According to r2SCAN linear response, ReRaO3 [Pm-3m, no. 221] has a magnon bandwidth by linear response of 332 meV, a Curie-Weiss temperature by linear response of -1073 K and a magnon speed by linear response of 118.1 km/s.

As measured, VFeO3 (phase not stated) has a saturation moment per atom of 0.03 μB (4.2 K, at 11 kG, weak net moment, vibrating coil magnetometer). At the r2SCAN meta-GGA level, VFeO3 [P6_3/mmc, no. 194] shows a largest atomic moment of 3.85 μB, a magnetisation of 0.73 T, a size of the spin polarisation at Fermi level of 78 % and a lead of parallel spins over the best other order of -147 meV per magnetic atom.

At the r2SCAN meta-GGA level, MgFe2P2 [I4/mmm] shows a volume of 12.8 Å³/atom.

At the GGA-PBE level, Ba3BiO [Pm-3m] shows a net magnetic moment of 0.00 μB/atom.

When AlN (F-43m) is measured, the smallest direct gap is 5.93 eV (film, spectroscopic ellipsometry). At the r2SCAN meta-GGA level, AlN [Fm-3m, no. 225] shows a theoretical least direct gap of 6.53 eV.

According to r2SCAN+rVV10, Ga2CaAs2 [R-3m, no. 166] has a formation energy of -0.77 eV/atom.

According to HSE06 hybrid DFT, SnHg3Se2F6 [P-3m1, no. 164] has a theoretical band gap of 3.50 eV.

At the r2SCAN meta-GGA level, BaCrO2 [P4/mmm] shows a volume of 15.5 Å³/atom.

According to r2SCAN meta-GGA, NbBe2N3 [Cc, no. 9] has a density of 4.40 g/cm³ and a cohesive energy of 5.87 eV/atom.

At the r2SCAN meta-GGA level, Fe2ZrHfH6 [Amm2, no. 38] shows a volume of 7.9 Å³/atom.

According to r2SCAN+rVV10, Pt2FeMn [I4/mmm, no. 139] has a formation energy of -0.52 eV/atom.

At the r2SCAN+rVV10 level, Mn4CsSbP2 [P4mm, no. 99] shows a largest atomic moment of 3.82 μB, a magnetisation of 0.00 T, a size of the spin polarisation at Fermi level of 0.0 % and a lead of parallel spins over the best other order of -295 meV per magnetic atom.

At the r2SCAN linear response, mean field level, Cr2NaO4 [C2/m, no. 12] (transition: Curie) shows a mean-field Curie temperature by linear response of 565 K.

According to r2SCAN+U, Cr15LiO16 [Pmmm, no. 47] has a density of 4.65 g/cm³ and an energy above competing phases of 142 meV/atom.

According to r2SCANh, TaLi3S4 [I-42m, no. 121] has a formation energy of -1.39 eV/atom.

At the r2SCAN meta-GGA level, PmRhBi [Pnma] shows a formation energy of -0.83 eV/atom.

According to r2SCAN+rVV10, CaPtO6H6 [P-31c, no. 163] has a volume of 9.5 Å³/atom.

At the G₀W₀@r2SCAN (with r2SCAN's spin-orbit coupling added) level, ilmenite-type TlSbO3 shows a theoretical least direct gap by G0W0 with spin-orbit coupling of 4.38 eV and a theoretical excess of the least direct gap over the band gap by G0W0 with spin-orbit coupling of 0.29 eV.

According to r2SCAN meta-GGA, Be2Re2Si [I4/mmm, no. 139] has a net magnetic moment of 0.00 μB/atom.

At the r2SCAN meta-GGA level, InBF4 [F-43m, no. 216] shows a density of 3.38 g/cm³, an energy above competing phases of 30 meV/atom and a cohesive energy of 4.71 eV/atom.

According to r2SCAN meta-GGA, Tl2Pd9Ca5B2 [P-6m2, no. 187] has a net magnetic moment of 0.00 μB/atom.

At the r2SCAN meta-GGA level, CsKAs2O6 [C2] shows a volume of 19.8 Å³/atom.

At the r2SCAN meta-GGA level, Re3ScSi8 [P4/mmm, no. 123] shows a bulk modulus of 204 GPa.

At the r2SCAN+rVV10 level, CoPa2Sb4 [P-4m2, no. 115] shows a lowest plasma frequency of any direction of 0.61 eV, a highest plasma frequency of any direction of 4.29 eV, a root-mean-square Fermi velocity of 5.98 10⁵ m/s, a resistivity times mean free path of 26.1 10⁻¹⁶ Ω m², a resistivity times mean free path, along the best axis of 18.0 10⁻¹⁶ Ω m² and a resistivity times mean free path, along the worst axis of 265.0 10⁻¹⁶ Ω m².

According to HSE06 hybrid DFT, LiSi2BO6 [P1, no. 1] has a theoretical band gap of 7.55 eV.

According to r2SCAN meta-GGA, BiLi3S3 [R-3, no. 148] has a net magnetic moment of 0.00 μB/atom.

According to r2SCAN meta-GGA, LiMnSiO4 [Imma] has a largest atomic moment of 3.25 μB, a magnetisation of 0.00 T and a lead of parallel spins over the best other order of -66 meV per magnetic atom.

At the r2SCAN+rVV10 level, TaCoTe2 [P2_1/c, no. 14] shows a net magnetic moment of 0.00 μB/atom.

At the r2SCAN+rVV10 level, NbSbTe2 [P-3m1, no. 164] shows a density of 6.77 g/cm³, an energy above competing phases of 95 meV/atom, a cohesive energy of 3.98 eV/atom and a states at Fermi level of 0.43 per eV per atom.

According to r2SCAN+rVV10, CuSr2O2Cl2 [I4/mmm, no. 139] has a density of 4.68 g/cm³, an energy above competing phases of -28 meV/atom and a cohesive energy of 4.79 eV/atom.

At the r2SCAN meta-GGA level, Rh2NaSb2 [I4/mmm, no. 139] shows a net magnetic moment of 0.00 μB/atom.

According to r2SCAN meta-GGA, α-RbN3 has a volume of 18.6 Å³/atom.